Simulation summary

formula  space group  case  theory  remark  result  measured
Zr6N  P-3m1  (11-23) surface  r2SCAN meta-GGA  -  E_surf 1.92 J m⁻²  -
FeCo3Al2(1 1 0) slab  P4/mmm  -  r2SCAN meta-GGA  -  vacuum work function 4.91 eV  -
Bi11Sc12TaO48  C2  -  r2SCANh  -  magnetic moment per atom 0.00 μ_B/atom  -
MnP-type VAs(0 1 1) slab  -  -  r2SCAN meta-GGA  -  E_surf 1.41 J m⁻²  -
Mg2NiIrO6  P21/c  neutral V_O, oxygen chemical potential at its upper limit  r2SCAN meta-GGA  -  E_form 2.70 eV  -
Ruddlesden-Popper K3Mn2F7  -  -  r2SCAN+U+rVV10  -  crystal density 3.22 g/cc; energy relative to the most stable decomposition products 2 meV per atom  -
Rb2Te3O7  P-1  -  r2SCAN meta-GGA  -  volume per atom 19.4 Å³ per atom  -
Zr3SnO8  P-43m  (111) surface  r2SCAN meta-GGA  from the mean of two faces 0.3 eV apart; about 0.6 eV more on a face of like energy  χ (semilocal DFT) 2.79 eV; ionisation potential from a semi-local functional 7.42 eV  -
Ta4GaC3  P63/mmc  (0001) surface  r2SCAN meta-GGA  -  E_surf 2.39 J m⁻²  -
Cs3BP2  C2/c  (11-1) surface  band alignment (HSE06, as a correction to r2SCAN+rVV10)  about 0.7 eV less on a face of like energy  HSE06 driving force for water oxidation at pH 7 -2.17 eV; HSE06 limiting driving force for water splitting at pH 7 on the most stable surface -2.17 eV  -
ordered Hf0.5Ti0.5O2  Cmmm  -  HSE06 hybrid DFT  -  E_form -3.36 eV atom⁻¹  HfTiO4 (orthorhombic alpha-PbO2 type, disordered, Pbcn): formation enthalpy = -2034 kJ/mol (powder, 298 K, oxide-melt solution calorimetry with tabulated oxide enthalpies)
NiAuIn2  P-3m1  -  r2SCAN+rVV10  -  G-modulus 28 GPa; tensile modulus 78 GPa  -
GdNi  Cmcm  -  r2SCAN meta-GGA  -  magnetic moment per atom 3.72 μ_B/atom  net moment = 3.6 μB/atom
CdInAsS  R3m  -  HSE06+D3  -  calculated Eg 1.00 eV  -
Sb3O2S3  I4/mmm  -  HSE06 hybrid DFT  -  calculated lowest direct bandgap 0.43 eV; bandgap calculated with spin–orbit coupling (SOC) 0.26 eV  -
Hf2Ta2C3(10-17) slab  R-3m  -  r2SCAN meta-GGA  -  E_surf 2.13 J m⁻²  -
VCo2B4(0 0 1) slab  Immm  NM calculation  r2SCAN meta-GGA  -  vacuum work function 5.12 eV  -
Sb4Se3  R-3m  -  r2SCAN+D4  -  crystal density 5.98 g/cc; energy relative to the most stable decomposition products 24 meV per atom; density of states at the Fermi energy 0.07 per eV per atom  -
MnNi2  Cmmm  -  r2SCAN meta-GGA  -  crystal density 8.30 g/cc; energy relative to the most stable decomposition products 39 meV per atom; cohesive energy 4.37 eV atom⁻¹; density of states at the Fermi energy 0.54 per eV per atom  -
inverse spinel NiFe2O4(0 1 3) slab  Imma  -  r2SCAN meta-GGA  may be polar  E_surf 1.60 J m⁻²  -
Ti5NbIr6  Immm  neutral V_Ti  r2SCAN meta-GGA  -  total magnetic moment difference (cell with one vacancy minus perfect cell) 0.00 μB  -
ThFe4Co(21-31) slab  P-6m2  -  r2SCAN meta-GGA  -  E_surf 2.06 J m⁻²  -
MgCd2Se2S  Cc  -  r2SCAN meta-GGA  -  crystal density 4.54 g/cc; energy relative to the most stable decomposition products 44 meV per atom; cohesive energy 3.00 eV atom⁻¹  -
ZnBeTe2  P-4m2  Rh_Zn  the study of a defect in HSE06 (with r2SCAN+rVV10's lattice and size correction)  -  HSE06 donor charge transition level below the conduction band minimum 2.29 eV; HSE06 acceptor ionisation energy of the defect, measured from the top of the valence band 1.16 eV; deepest defect level from the nearest band edge (HSE06) 1.16 eV  -